Simulation summary

Ag₃Cu₃Al₂ (space group R-3m, no. 166) | GGA-PBEsol | volume 14.1 Å³ per atom
CdIn2SnO6 (space group P-6m2) | GGA-PBE | volume 14.4 Å³ per atom
GdRe₄Si₂ (space group P4₂/mnm, no. 136) | PBE+U | volume 16.3 Å³ per atom
TlSe-type InGaSe2 (space group I4/mcm), -4.5% biaxial strain in the (100) plane | rVV10 | volume 25.5 Å³ per atom
beta-trisilicon tetranitride (space group P6₃/m, no. 176), +0.5% uniaxial strain parallel to [0001] | GGA-PBEsol | volume 10.6 Å³ per atom [experiment: unstrained Si3N4 (P63/m): volume 10.39 Å³/atom (150 K, diffraction)]
Pt (space group Fm-3m) | GGA-PBE | volume 15.6 Å³ per atom [experiment: volume 15.08 Å³/atom (diffraction)]
CdZnSSe (space group P3m1) | r²SCAN | volume 24.0 Å³ per atom
HfSnO₄ (space group Cmmm, no. 65), (001)-plane biaxial strain: -0.5% | r²SCAN | volume 12.2 Å³ per atom
ZrNb₃C₄ (space group R-3m, no. 166), (0001)-plane biaxial strain: -3% | PET-OMAD-S (machine-learned potential) | volume 11.0 Å³ per atom
gold (space group Im-3m, no. 229) | r²SCAN | volume 17.9 Å³ per atom [experiment: Au (Fm-3m): volume 16.96 Å³/atom (diffraction)]
HfSi₃C₂Ge₂ (space group P3m1, no. 156) | GGA-PBE | volume 15.3 Å³ per atom
SnSi4CGe4 (space group R3m), at 6 GPa | DFT-LDA | volume 18.6 Å³ per atom
Y₂Sc₃N₅ (space group C2/m, no. 12), (001)-plane biaxial strain: -0.75% | GGA-PBEsol | volume 12.3 Å³ per atom
In₃SbSe₃Te₃ (space group Pm, no. 6) | r2SCAN+rVV10 | volume 28.6 Å³ per atom
Ru₃Co₅ (space group Pmm2, no. 25), (010)-plane biaxial strain: -3% | DFT-LDA | volume 10.6 Å³ per atom
beta-tin germanium (space group I4₁/amd, no. 141) | DFT-LDA | volume 18.2 Å³ per atom [experiment: Ge (Fd-3m): volume 22.63 Å³/atom (diffraction)]
AgSbCl4 (space group P-1) | vdW-DF-C09 | volume 23.8 Å³ per atom
ordered ZnS₀.₆₂₅Se₀.₃₇₅ (space group P3m1, no. 156) | GGA-PBEsol | volume 20.4 Å³ per atom
RuCo (space group Cmmm) | GGA-PBEsol | volume 12.3 Å³ per atom
ordered Zr₀.₇₅Ti₀.₂₅O₂ (space group P-4m2, no. 115), under 2.5 GPa pressure | revPBE | volume 11.3 Å³ per atom
hafnium orthosilicate (space group Cmmm, no. 65) | optB88-vdW | volume 10.4 Å³ per atom [experiment: HfSiO4 (I41/amd): volume 10.73 Å³/atom (diffraction)]
SiC (space group P63/mmc) | rev-vdW-DF2 | volume 14.5 Å³ per atom [experiment: SiC (R3m): volume 10.33 Å³/atom (diffraction)]
Ti8Al4CN3 (space group P-3m1), +1% biaxial strain in the (0001) plane | r²SCAN | volume 13.5 Å³ per atom
ordered Cd₀.₅Hg₀.₅S (space group P-4m2, no. 115) | MACE-MPA-0 (machine-learned potential) | volume 26.7 Å³ per atom